| crystal | space group | system | theory | remark | volume [Å³/atom] | experiment |
|---|---|---|---|---|---|---|
| Rb2PtC2 | P-3m1 | - | GGA-PBE | - | 27.2 | volume = 26.08 Å³/atom (diffraction) |
| WCrO<sub>4</sub> | No. 71 | - | PET-OMat-S (machine-learned potential) | doubtful: it relaxed to a cell whose proportions differ from the given one's by over 8% | 11.3 | - |
| CaPd<sub>2</sub>As<sub>2</sub> | No. 139 | - | r²SCAN | - | 19.0 | - |
| β-NiMn | - | at 16 GPa | PET-OMat-S (machine-learned potential) | - | 10.5 | NiMn (Pm-3m) at ambient pressure: volume = 13.23 Å³/atom (diffraction) |